Computed values

With DFT-LDA, we obtain for a sheet of hexagonal ZrSe2 in P-6m2 (1 monolayer) an electron affinity χ of 5.8 eV. As measured, ZrSe2 (P-3m1) has an electron affinity of 5.02 eV ((001) face, photoemission threshold minus known band gap).
Calculations on a sheet of Zr6PS9Te2 (middle pair) with DFT (PBEsol) yield an electron affinity χ of 5.1 eV.
With MS-B86bl, we obtain for the (100) surface plane of monoclinic InGa2P3 in C2/m (d_slab = 17.9 Å) an electron affinity χ of 3.9 eV.
With DFT-LDA, we obtain for the (110) surface plane of antifluorite Mg2Ge (d_slab = 13.5 Å) an electron affinity χ of 3.7 eV.
Calculations on a sheet of monoclinic Hf3S2Se2Te2 in C2 (2 monolayers) with rev-vdW-DF2 yield an electron affinity χ of 5.2 eV.
Calculations on the (001) surface plane of scheelite LiLuF4 (d_slab = 10.5 Å) with DFT (PBEsol) yield an electron affinity χ of 2.0 eV.
Calculations on the (110) surface plane of monoclinic Zr2N2O in C2/m (d_slab = 11.7 Å) with r²SCAN+D3(BJ)-ATM yield an electron affinity χ of 3.1 eV.
With r2SCAN meta-GGA, we obtain for the (110) surface of CsVCl6 in F-43m (14.2 Å film) an electron affinity χ of 6.3 eV.
With HSEsol, we obtain for Ge substituting for Si in a sheet of SiP (1 in 32) an electron affinity χ of 4.4 eV.
With HSEsol, we obtain for a neutral Cl vacancy (site 1 of 3) in a sheet of AgCoCl3 (20-atom cell) (remark: not the ground state; doubtful) an electron affinity χ of 4.2 eV.
With DFT-LDA, we obtain for the (100) surface plane of tetragonal RbMoPO5Cl in P4/nmm (d_slab = 6.5 Å) an electron affinity χ of 3.9 eV.
With HSE06 hybrid DFT, we obtain for the (001) surface plane of tetragonal LiYF4 in I41/a (d_slab = 10.7 Å) an electron affinity χ of 1.3 eV.
Calculations on the (001) surface plane of orthorhombic Y2Se3 in Fddd (d_slab = 12.1 Å) with HISS yield an electron affinity χ of 3.2 eV.
With optB88-vdW, we obtain for a sheet of Hf4SSe6Te in Cm (2 layers) (remark: doubtful) an electron affinity χ of 5.2 eV.
With r²SCAN+D3(BJ), we obtain for a sheet of trigonal ZrP2O6F2 in P-3m1 (1 monolayer) an electron affinity χ of 3.4 eV.
Calculations on the (110) surface plane of tetragonal RbScO2 in I-42d (d_slab = 8.4 Å) with HISS yield an electron affinity χ of 1.1 eV.